First-principles data

When CdS (P6_3mc) (on the lattice of CdSe) is calculated with r²SCAN, the calculated band gap is 1.28 eV. Measurements on unstrained CdS (wurtzite, P63mc) find a band gap of 2.53 eV (300 K).
We ran HSE06@PBE on HgZn5Se6 (Pm) and found that its calculated band gap is 1.60 eV.
When SiC (R3m) is calculated with rev-vdW-DF2, the calculated band gap is 1.45 eV. In the lab, SiC (4H, P63mc) shows a band gap of 3.2 eV (scanning tunnelling spectroscopy).
When ordered Sn0.5Ge0.5Te (Cm) (+2.25% biaxial strain in the (001) plane) is calculated with PBE0, the calculated band gap is 0.95 eV.
We ran LAK on Ti4NbN5 (C2/m) (+1% biaxial strain in the (010) plane) and found that its calculated band gap is 0.00 eV.
When PbCuO2 (P4/mmm) is calculated with AM05, the calculated band gap is 0.00 eV.
When ordered MoVS3.5Se0.5 (Pm) (-2% uniaxial strain along [001]) is calculated with LDA, the calculated band gap is 0.00 eV.
We ran rev-vdW-DF2 on Co2Al5 (C2/m) (+2.4% biaxial strain in the (100) plane) and found that its calculated band gap is 0.00 eV.
When zinc-blende ZnS (F-43m) (+2% biaxial strain in the (001) plane) is calculated with HSE06@PBE, the calculated band gap is 3.22 eV. In experiments on ZnS (sphalerite, F-43m), the band gap is 3.8 eV (p-type).
We ran LDA on Ga2AlBN4 (Pm) (-1% biaxial strain in the (001) plane) and found that its calculated band gap is 2.46 eV.
We ran GGA-PBE on ordered GaP0.5As0.5 (R3m) (on the lattice of In2PAs) and found that its calculated band gap is 0.00 eV. In the lab, unstrained GaP0.5As0.5 (alloy, F-43m) shows a band gap of 2.05 eV.
When KAg2PS4 (I-42m) (at 2 GPa) is calculated with GGA-PBEsol, the calculated band gap is 1.09 eV. Experiment gives KAg2PS4 (I-42m) at ambient pressure a band gap of 2.92 eV (powder, optical absorption edge).
We ran GLLB-SC on polar orthorhombic ZrO2 (+1.2% uniaxial strain along [100]) and found that its calculated band gap is 6.99 eV. In experiments on unstrained ZrO2 (P21/c), the band gap is 5.5 eV.
When FeCoGeSi (P2_1) is calculated with GGA-PBE, the calculated band gap is 0.00 eV.
When PbHg4S5 (Imm2) (+2% biaxial strain in the (100) plane, other dimensions held) is calculated with GGA-PBE, the calculated band gap is 0.65 eV.
We ran HSE06@PBE on LaYAl2O6 (I-42m) (+0.8% uniaxial strain along [100]) and found that its calculated band gap is 5.48 eV.